How well do first-principles methods describe h-BN (P63/mmc)?

Young's modulus: calculated: r2SCAN+rVV10 245 GPa; rev-vdW-DF2 227.8 GPa; LDA 232.2 GPa; GFN1-xTB (tight binding) 197.6 GPa; r2SCAN+D4 242 GPa | measured: 84 GPa (h-BN, ceramic, 298 K); 85.91 GPa (hexagonal, ceramic, 296 K, hot-pressed, anisotropic, parallel direction); 33.9 GPa (hexagonal, ceramic, 296 K, hot-pressed, anisotropic, perpendicular direction)
Electronic dielectric constant: calculated: r2SCAN and r2SCAN+rVV10 3.88; r2SCAN+rVV10 and r2SCAN 3.88; r2SCAN+rVV10 shifted to the HSE06 gap 3.73; r²SCAN 3.88; HSE06 3.77 | measured: 2.86 (hexagonal (hBN), along c, optical measurements)
Lattice constant c: calculated: rVV10 6.655 Å; rev-vdW-DF2 6.568 Å; r2SCAN+rVV10 6.526 Å | measured: 6.674 Å (hexagonal, graphite-like); 6.666 Å (hexagonal (h-BN))